When tetragonal ordered Ge<sub>0.5</sub>Si<sub>2.5</sub>N<sub>4</sub> [I-4] (under biaxial strain of +1% in the (110) plane) is calculated with PBEsol (remark: doubtful), the reciprocal of the direction-averaged inverse hole effective mass is 1.339 m_e. When hexagonal Al1 C4 Si1 W6 [P-6m2] (+1% [1-100] uniaxial strain) is calculated with PBEsol, the volume per atom is 12.2 Å³ per atom. We ran PBEsol on orthorhombic Li2 Nb1 O6 Ta1 [Amm2] and found that its length of lattice vector a is 5.628 Å, its b-axis length is 6.562 Å, its lattice parameter c is 7.539 Å, its volumetric mass density is 4.577 g/cm^3 and its mean NN distance is 1.897 Å. When cubic In1 La1 Li2 [Fm-3m] (1 GPa) is calculated with PBEsol, the density of states N(E) averaged over approximately E<sub>F</sub> ± 0.2 eV is 0.268 states/eV per atom and the average v<sub>F</sub> is 3.748 10⁵ m/s. When tetragonal Ni1 O4 Y2 [I4/mmm] is calculated with WC, the magnetic moment per atom is 0.10 μB per atom. We ran rev-vdW-DF2 on hexagonal B1 N1 [P-6m2] (-3% [11-20] uniaxial strain) (remark: without LO-TO splitting) and found that its highest optical phonon frequency at Γ is 1426 cm-1. Measurements on unstrained B1 N1 (hexagonal, AA' stacking, P63/mmc) find a highest zone-centre phonon of 1367 cm⁻¹ (infrared spectroscopy). When a freestanding sheet of ordered W<sub>0.5</sub>Mo<sub>0.5</sub>Se<sub>2</sub> is calculated with PBE (remark: without LO-TO splitting), the highest optical phonon frequency at Γ is 332 cm-1. We ran PET-MAD-S 1.6 (machine-learned potential) on PbSi5C2Ge4 [Pm] and found that its formation energy is 0.33 eV/atom. We ran GFN1-xTB (tight binding) on Sn5Si3 [P-43m] and found that its volume per atom is 28.9 Å³ per atom. When monoclinic Al5 As2 In1 Sb4 [Cm] is calculated with LDA, the formation energy is -0.24 eV/atom. We ran revTPSS on TiMoSi4 [Amm2] (+3% biaxial strain in the (001) plane) and found that its density of states N(E) averaged over approximately E<sub>F</sub> ± 0.2 eV is 0.694 states/eV per atom. We ran PBEsol on rhombohedral Bi1 Cu3 S3 [R-3] (remark: doubtful) and found that its reciprocal of the direction-averaged inverse hole effective mass is 1.020 m_e. When M-YTaO4 [C2/c] is calculated with r²SCAN, the volume per atom is 12.3 Å³ per atom. Experiment gives YTaO4 (P2/c) a volume of 12.21 Å³/atom (diffraction). We ran r²SCAN on a freestanding sheet of Pt1 Se2 Te2 Ti1 (uniaxial strain ε<sub>xx</sub> = +2%, x ∥ shortest lattice vector) (remark: doubtful) and found that its ionisation energy is 4.50 eV. When trigonal Ag1 Au1 In2 Pd2 [P3m1] (under biaxial strain of -0.8% in the (11-20) plane) is calculated with PET-OMAD-S (machine-learned potential), the E<sub>strained</sub> − E<sub>unstrained</sub> is 1.295 meV atom⁻¹ and the mean in-plane stress (negative in compression) is -1.565 GPa. We ran PBE on 1T-RhTe<sub>2</sub> and found that its length of lattice vector a is 3.958 Å, its lattice parameter c is 5.471 Å, its volumetric mass density is 8.013 g/cm^3 and its mean NN distance is 2.667 Å. In experiments on it, a = 3.92, c = 5.41 Å (CdI2 type, high-temperature form) and the density is 8.26 g/cm³ (X-ray density). We ran PBEsol on β-MoSi<sub>2</sub> (+0.8% [1-100] uniaxial strain) and found that its length of lattice vector a is 4.603 Å, its lattice parameter c is 6.557 Å, its volumetric mass density is 6.327 g/cm^3, its mean NN distance is 2.550 Å, its shortest center-to-vertex distance in the Mo coordination polyhedron is 2.560 Å and its distance from molybdenum to the furthest atom in its first coordination sphere is 2.685 Å. In experiments on unstrained MoSi2 (CrSi2 type (C40), high-temperature, P6222), a = 4.605 Å. In experiments on unstrained MoSi2 (β, CrSi2 type, P6222), the density is 6.32 g/cm³. When Co2Ni2GeSi3 [Pm] is calculated with PBEsol, the volume per atom is 11.9 Å³ per atom. When tetragonal Al4 Cu15 [P4/mmm] (under biaxial strain of -2% in the (001) plane) is calculated with PET-MAD-S 1.6 (machine-learned potential), the volume per atom is 12.2 Å³ per atom. When triclinic ordered Si<sub>2.25</sub>Ge<sub>0.75</sub>N<sub>4</sub> [P1] is calculated with HSE06@PBE, the computed minimum direct band gap is 5.329 eV. We ran AM05 on trigonal Cu2 O4 Sn1 Zn1 [P-3m1] (under biaxial strain of +0.75% in the (0001) plane) and found that its density of states N(E) averaged over approximately E<sub>F</sub> ± 0.2 eV is 0.583 states/eV per atom and its largest single-site spin moment (m<sub>max</sub>) is 0.000 Bohr magnetons. We ran GLLB-SC on orthorhombic ordered Zr<sub>0.5</sub>Ti<sub>0.5</sub>O<sub>2</sub> [Cmmm] (+3% [001] uniaxial strain) and found that its computed minimum direct band gap is 4.501 eV. Experiment gives unstrained Zr0.5Ti0.5O2 (alloy, Pbcn) a band gap of 3.65 eV (diffuse reflectance at room temperature). When NbWSe3Te [P3m1] (+1% uniaxial strain along [1-100]) is calculated with r2SCAN+D3(BJ), the volume per atom is 22.5 Å³ per atom. We ran rVV10 on PbSe [Cmcm] and found that its computed E<sub>g</sub> is 0.71 eV. In the lab, PbSe (Fm-3m) shows a band gap of 0.27 eV (powder, diffuse reflectance). When In6AlP5As2 [R3m] is calculated with PET-OMat-S (machine-learned potential), the K<sub>0</sub> is 57 GPa. We ran LDA on hexagonal ordered Ti<sub>0.5</sub>Zr<sub>0.5</sub>N [P-6m2] and found that its volume per atom is 10.4 Å³ per atom. We ran PBEsol on GeSi2O6 [C222] (at 3 GPa) and found that its length of lattice vector a is 5.105 Å, its b-axis length is 8.928 Å, its lattice parameter c is 5.645 Å, its volumetric mass density is 2.902 g/cm^3 and its mean NN distance is 1.622 Å. When monoclinic C1 Si9 [Cm] (-1.2% [001] uniaxial strain) is calculated with r²SCAN, the E<sub>strained</sub> − E<sub>unstrained</sub> is 1.838 meV atom⁻¹ and the uniaxial stress (+ tensile, − compressive) is -2.760 GPa. When orthorhombic Fe4 Sn4 Y3 [Immm] is calculated with PBE, the volume per atom is 20.8 Å³ per atom. We ran PET-OMat-S (machine-learned potential) on orthorhombic Nb1 Si4 Ti1 [Pmma] (under biaxial strain of -1.5% in the (001) plane) and found that its volume per atom is 14.5 Å³ per atom. When orthorhombic Fe1 La4 Mn1 O8 [Cmmm] is calculated with r²SCAN, the largest single-site spin moment (m<sub>max</sub>) is 4.320 Bohr magnetons. We ran PBEsol on cubic Au1 Ni1 Rh1 Zn1 [F-43m] and found that its volumetric mass density is 13.07 g/cm^3, its mean NN distance is 2.596 Å, its length of lattice vector a is 5.995 Å and its ⟨d⟩ from the Rh site to its 8 NNs is 2.596 Å.